Simulation summary

| crystal | symmetry | case | lab value | functional | remark | theoretical VBM–CBM gap [eV] |
|---|---|---|---|---|---|---|
| Fe2Co2Ni | I4mm | (100) surface, 7.4 Å film | - | HSE06 | - | 0.00 |
| RhAg2Zn3 | P4/mmm | - | - | r2SCAN | - | 0.00 |
| Al5P2Sb3 | R3m | (11-20) surface, 6.2 Å film | - | HSE03 | - | 0.51 |
| Ir4Cu | I4/m | (101) surface, 6.4 Å film | - | PBEsol | - | 0.00 |
| BaAg4Sb2 | P42/mnm | - | - | MS-B86bl | - | 0.00 |
| Y2ScAlO6 | P21/c | (010) surface, 5.5 Å film | - | HSE06 | - | 4.56 |
| MgSnBi2 | I-42d | (110) surface, 14.2 Å film | - | PBEsol+D3(BJ) | - | 0.17 |
| CoPtCu2 | P4mm | (110) surface, 7.5 Å film | - | PBEsol | - | 0.00 |
| MgCdHf2Bi2 | Cmcm | - | - | r2SCAN | - | 0.00 |
| K2SiAsP | Ima2 | - | - | revTPSS | - | 1.27 |
| HfNbSn | I4/mmm | (100) surface, 4.0 Å film | - | rMS-RPBEl | - | 0.00 |
| Au2SnBi | Pmmn | (100) surface, 6.6 Å film | - | HISS+SOC | - | 0.00 |
| W2MoVO8 | - | (010) thin film, about 10 Å thick (on the ordered crystal's own axes), with S for the outermost O | - | r2SCAN | doubtful | 0.00 |
| Cs3AuO | P63/mmc | (10-10) surface, 6.7 Å film | - | HSE06 | - | 2.37 |
| Sc2In3GaN6 | C2/m | (100) surface, 14.4 Å film | - | EV93 | - | 0.00 |
| Ni2AuCuSn4 | P-3m1 | (10-10) surface, 3.5 Å film | - | r2SCAN+rVV10 | - | 0.00 |
| InB4Sb5 | Imm2 | (100) surface, 7.5 Å film | - | PBEsol | - | 0.52 |
| MnPt2Cu6 | C2/m | (100) surface, 10.5 Å film | - | HSEsol | not the ground state | 0.00 |
| TaPtS2Se2 | Cm | sheet, 2 layers | - | HSE06+D3(BJ) | - | 0.00 |
| Sc6FeSe2 | P-62m | (10-10) surface, 6.3 Å film | - | HSE06 | - | 0.00 |
| AlIn3Br12 | C2 | - | - | DD-r2SCANH | - | 5.02 |
| Mo2Sb3 | C2/m | (100) surface, 11.8 Å film | - | HSE06 | - | 0.00 |
| KAs | P212121 | (001) surface, 17.3 Å film | - | r2SCAN+D3(BJ) | - | 1.16 |
| double perovskite strontium yttrium tantalate | - | (010) surface, 5.9 Å film | bulk Sr2YTaO6 (P21/c): optical gap 4.7 eV (at room temperature, from the onset of optical absorption) | HSE06 | - | 4.35 |
| Ag2GeTe3 | Cc | (010) surface, 6.7 Å film | bulk Ag2GeTe3 (phase not stated): band gap 0.25 eV (thermal gap, transport) | HSE06 | - | 0.91 |
| In5PAs2Sb2 | Imm2 | - | - | HISS+SOC | - | 0.42 |
| Sr2PbGe2 | Cmmm | (100) surface, 8.1 Å film | - | r2SCAN | - | 0.00 |
| Ge2STe | P21/m | - | - | LDA | - | 0.37 |
| WSeS (tungsten sulfoselenide) | Cm | - | WSeS (P3m1): optical gap 1.89 eV (film, 1 layer, 4 K, reflectance contrast and photoluminescence) | TASK | - | 1.36 |
| Zr3Ir2PdAl3 | P-62m | (10-10) surface, 6.2 Å film | - | HISS | - | 0.00 |
| Sr3Pt | P6322 | - | - | LDA | - | 0.00 |
| YB2C | Pbam | (100) surface, 10.0 Å film | - | HSE06 | - | 0.00 |